Calculated properties

B1 barium monoselenide (at 1 GPa) was studied in HSE06@PBE, where its theoretical band gap equals 2.66 eV. Experiment gives BaSe (NaCl type, Fm-3m) at ambient pressure a band gap of 3.42 eV (single crystal, 2 K, indirect, X conduction band to Gamma valence band). wurtzite BeO (P63mc) (at 12 GPa) was studied in DFT-LDA, where its theoretical band gap equals 8.57 eV. As measured, BeO (P63mc) at ambient pressure has a band gap of 10.6 eV. Within GW (G0W0 from PBEsol), löllingite (iron diarsenide) (ε_[100] = +1.5%, uniaxial) is found to have a theoretical band gap of 0.41 eV. As measured, unstrained FeAs2 (marcasite/loellingite type, Pnnm) has a band gap of 0.2 eV (300 to 550 K, thermal gap, from slope Eg/2kT, resistivity vs temperature). ZnSe (zinc(II) selenide) was studied in AM05, where its theoretical band gap equals 1.33 eV. When it is measured, the band gap is 2.7 eV (p-type). Within GW (G0W0 from PBE), ZnO (zinc(II) oxide) is found to have a theoretical band gap of 1.90 eV. In experiments on ZnO (P63mc), the band gap is 3.35 eV (300 K). MgO (magnesia) (-3.6% isotropic strain within the (111) plane) was studied in GW (G0W0 from PBE), where its theoretical band gap equals 7.71 eV. Experiment gives unstrained MgO (Fm-3m) a band gap of 7.8 eV. Ca2ZnAs2 (#139) was studied in HSE06@PBE, where its theoretical band gap equals 0.94 eV. delafossite copper indium oxide (#166) was studied in DFT-LDA, where its theoretical band gap equals 0.37 eV. Within DFT-LDA, HfNb3N4 (#187) is found to have a theoretical band gap of 0.00 eV. Pb2ZnSTe2 (#164) was studied in DFT-LDA, where its theoretical band gap equals 0.00 eV. Within HSE06@PBE, 3C-carborundum (#216) is found to have a theoretical band gap of 2.27 eV. Experiment gives it a band gap of 2.39 eV (3C, 298 K). Within HSE06@PBE, cubic caesium silver bismuth chloride (at 1 GPa) is found to have a theoretical band gap of 2.70 eV. Experiment gives Cs2AgBiCl6 (cubic double perovskite, Fm-3m) at ambient pressure a band gap of 2.77 eV (powder, optical absorption). Within PBE0, LiScS2 (#166) (ε_[1-100] = +0.75%, uniaxial) is found to have a theoretical band gap of 3.15 eV. Within rSCAN, cubic perovskite CsCdF3 (Pm-3m) (+2% biaxial strain in the (001) plane) is found to have a theoretical band gap of 3.94 eV. HfPtSi (F-43m) (-1.5% biaxial strain in the (111) plane) was studied in RPBE, where its theoretical band gap equals 1.14 eV. B2 cobalt monoaluminide (ε_[001] = -2%, uniaxial) was studied in optB88-vdW, where its theoretical band gap equals 0.00 eV. Measurements on unstrained CoAl (Pm-3m) find a band gap of 0 eV (metallic, no gap).